Simulation summary

We ran r²SCAN on cubic boron phosphide (-1% uniaxial strain parallel to [110]) and found that its static dielectric constant κ is 8.8. In experiments on unstrained BP (F-43m), the static permittivity is 11.

We ran r²SCAN on rhombohedral Bi₃Sb₃WO₁₂ [#146] and found that its static dielectric constant κ is 26.9.

When monoclinic Rb₂TlInO₄ (rubidium thallium indium oxide) [#10] (+1% equibiaxial strain in (010)) is calculated with r2SCAN+D3(BJ)-ATM, the static dielectric constant κ is 12.1.

When cubic Ba₂ZrTiO₆ (barium zirconium titanium oxide) [#225] is calculated with r²SCAN (remark: doubtful: two programs disagree under PBEsol), the static dielectric constant κ is 125.8.

When orthorhombic Mg₄ZnS₂Se₃ [#44] (-1.5% equibiaxial strain in (001)) is calculated with GGA-PBEsol, the static dielectric constant κ is 7.5.

When MgSiO3 [R32] is calculated with GGA-PBEsol, the static dielectric constant κ is 10.4. In the lab, MgSiO3 (phase not stated) shows a static permittivity of 6 (ceramic, at 1 MHz).

We ran r²SCAN on monoclinic CsHS₃ [#4] and found that its static dielectric constant κ is 6.2.

When triclinic RbSnAlF₆ (rubidium tin aluminum fluoride) [#1] (using the CsSnAlF₆ cell parameters) is calculated with GGA-PBEsol, the static dielectric constant κ is 16.3.

We ran GGA-PBEsol on trigonal SrInGeH [#156] (remark: doubtful) and found that its static dielectric constant κ is 26.0.

We ran r²SCAN on monoclinic cadmium metastannate [#11] (-1.5% uniaxial strain parallel to [010]) and found that its static dielectric constant κ is 9.3.

When monoclinic Cd₂Zr₃O₈ (cadmium zirconium oxide) [#12] is calculated with r²SCAN, the static dielectric constant κ is 18.1.

When monoclinic Mg₂HfO₄ (magnesium hafnium oxide) [#12] is calculated with r²SCAN, the static dielectric constant κ is 13.1.

We ran r²SCAN on Li2AlInSe4 [I-4] and found that its static dielectric constant κ is 7.7.

We ran GGA-PBEsol on tetragonal K₂ZnGeO₄ [#82] and found that its static dielectric constant κ is 9.8.

We ran GGA-PBEsol on MgAgI3 [R-3] and found that its static dielectric constant κ is 7.3.

When orthorhombic BaAlGaSe₄ (barium aluminum gallium selenide) [#40] (-3% uniaxial strain parallel to [001]) is calculated with GGA-PBEsol, the static dielectric constant κ is 9.6.